DFT results

Compound & Symmetry & Case & Functional & Remark & Result & measured \\
\hline
a 2-atom Mg cluster on α-cristobalite SiO2(101) with 2.4 OSiMe3 and 2.4 OH per nm² & - & lowest form found, unreacted with the surface & GGA-PBEsol & the same calculation in r2SCAN+rVV10 missed its lab check; an atom lies within the surface; includes the cost of raising sunken adatoms to the surface & −E$_{form}$ per atom of the adsorbed cluster, relative to isolated adatoms (positive = stable) 0.06 eV; energy to remove one atom from the cluster as an isolated adatom 0.12 eV & - \\
Sc3OsC4 & Immm & - & r²SCAN & the lattice has imaginary phonons at 295 K in one or more functionals & cell length a 3.3411 Å; lattice constant b 4.4723 Å; cell parameter along the c axis 12.3445 Å & a = 3.328, b = 4.48, c = 12.359 Å (powder X-ray diffraction, on the paper's own axes) \\
tungsten (100) surface, bare before adsorption, with 5.0 × 10¹⁴ F atoms/cm² adsorbed & - & 0.80 nm² cell & RPBE//r2SCAN+rVV10 & r2SCAN+rVV10 missed its lab check on level shifts; r2SCAN+rVV10's magnetism here may be an artefact & WF 5.25 eV; change in work function from the unmodified surface 1.07 eV & - \\
polar orthorhombic (Pca21) ZrO2 with Mg on 3.12% of the cation sites and Ta on 6.25% of the cation sites & - & stress-free, one quasi-random Zr29Ta2MgO64 cell, uniform polarization reversal with oxygen crossing the cation planes, through Pbcm & r2SCAN+rVV10 & - & mean anion–cation relative displacement 0.703 Å; Z* of an anion averaged over its travel -2.02 e & - \\
Co(CO)3(NO) adsorbed on Al/Co-terminated CoAl(110) precovered with 2.2 CH3CH(CH2)CH3 per nm² & - & 0.91 nm² cell & r2SCAN+rVV10//rev-vdW-DF2 & the same calculation in rev-vdW-DF2 missed its lab check on clean surfaces; an adsorbed state may be short-lived; it may split as it lands; the slab's lower magnetic state isn't used & adsorption energy (negative values indicate binding) -3.37 eV & - \\
gas-phase ligand exchange MoO2(acac)2 + SiH3N(CH3)2 → MoO2(N(CH3)2)(acac) + SiH3OC(CH3)(CHC(CH3)(O)) & - & acac: acetylacetonate & ωB97X-D3(BJ) & - & molar entropy of the transition structure for elementary step 2 of 2 on the singlet PES relative to the separated reactants (298 K, 1 bar) -210.4 J/(mol K); vibrational zero-point term in H(TS) − H(separated reactants) for elementary step 2 of 2 along the singlet route 8.9 kJ/mol & - \\
amorphous In-Ga-Zn oxide (In:Ga:Zn = 1:4:1) & - & Zn atom (bonded to 5 O; 3.00 Å from the defect) at interstitial H (charge +1; as a hydroxyl; nearest metals Ga at 2.4 Å, Ga at 2.4 Å, Ga at 2.8 Å, Zn at 3.0 Å and Ga at 3.1 Å) & LAK on r2SCAN geometries & such values missed their lab check; a learned potential made the glass; the sign means little, as η is near 1 & ⁶⁷Zn quadrupolar coupling constant C_Q -28.9 MHz & - \\
nickel & Fm$\bar{3}$m, cubic & [010]-oriented step edge on the (100) face, unreconstructed, one layer high, from the vicinal (401) surface with terraces 6.9 Å wide & GGA-PBEsol & such dipoles came out smaller than the few measured ones & step-edge dipole p$_{step}$ per unit cell along the step (positive if the work function drops) 0.181 D & - \\